* orthorhombic Ti3TaSi2Ge2 (Pmmm, orthorhombic): MACE-MPA-0 (machine-learned potential) volume 15.8 Å³ per atom
* orthorhombic NbTaZr2N4 (Pmm2, orthorhombic), -1% biaxial strain in the (001) plane: PET-MAD-S 1.6 (machine-learned potential) volume 11.1 Å³ per atom
* trigonal ZnBaSe2 (P3m1, trigonal), at 0.5 GPa: GGA-PBE volume 34.0 Å³ per atom
* monoclinic SnPbS2 (Cm, monoclinic): vdW-DF-cx (remark: doubtful) volume 25.5 Å³ per atom
* Cu (Fm-3m): GGA-PBE volume 11.9 Å³ per atom [experimental value: volume 11.49 Å³/atom (180 K, diffraction)]
* GeSi5 (P31m): GFN1-xTB (tight binding) volume 22.4 Å³ per atom
* trigonal Se (P3_121, trigonal), +1.2% biaxial strain in the (0001) plane: revPBE+D3(BJ) volume 23.5 Å³ per atom [experimental value: unstrained Se (P3121): volume 27.26 Å³/atom (diffraction)]
* TaIrCo2 (P4/mmm): r²SCAN volume 12.9 Å³ per atom
* HfSc3N4 (Pm-3m), +3% uniaxial strain along [001]: RPBE volume 11.9 Å³ per atom
* WMoN2 (Pnnm), +0.8% biaxial strain in the (001) plane: PET-OMat-S (machine-learned potential) volume 10.2 Å³ per atom
* tetragonal SnHfO4 (P4/mmm, tetragonal), at 4 GPa: GGA-PBEsol volume 10.7 Å³ per atom
* rhombohedral GeGa2S4 (R-3m, rhombohedral): rev-vdW-DF2 volume 19.2 Å³ per atom
* monoclinic AlTa4SiC2 (Pm, monoclinic), at 20 GPa: PET-OMAD-S (machine-learned potential) volume 12.6 Å³ per atom
* trigonal ordered Ga0.5Al0.5N (P3m1, trigonal), P3m1 order with 38% unlike pairs: GGA-PBE volume 11.2 Å³ per atom
* ZrTe2 (P-3m1), +0.75% biaxial strain in the (0001) plane: optB88-vdW volume 32.0 Å³ per atom
* CdTe: PBE+D3(BJ) volume 34.6 Å³ per atom [experimental value: volume 34.01 Å³/atom (diffraction)]
* monoclinic ordered Sc0.6Al0.4N (C2/m, monoclinic), -1.5% biaxial strain in the (100) plane: PET-MAD-S 1.6 (machine-learned potential) volume 9.9 Å³ per atom
* K4BiSbO5 (Amm2): GGA-PBE volume 22.7 Å³ per atom
* trigonal Mo2WN3 (P-3m1, trigonal): GGA-PBEsol volume 9.9 Å³ per atom
* rhombohedral SiZrO4 (R-3m, rhombohedral): GGA-PBEsol volume 9.4 Å³ per atom [experimental value: SiZrO4 (I41/amd): volume 10.94 Å³/atom (diffraction)]
* tetragonal Co5Fe2 (I4/mmm, tetragonal), -1.5% biaxial strain in the (001) plane: DFT-LDA (remark: doubtful) volume 9.6 Å³ per atom
* monoclinic CoPdSi (Pm, monoclinic): SevenNet-0 (machine-learned potential) volume 12.8 Å³ per atom
* hexagonal CoMnSc12Te4 (P-62m, hexagonal), at 8 GPa: GGA-PBEsol volume 19.2 Å³ per atom
* cubic Li2S (Fm-3m, cubic): PBE+D3(BJ) volume 14.4 Å³ per atom [experimental value: volume 15.62 Å³/atom (diffraction)]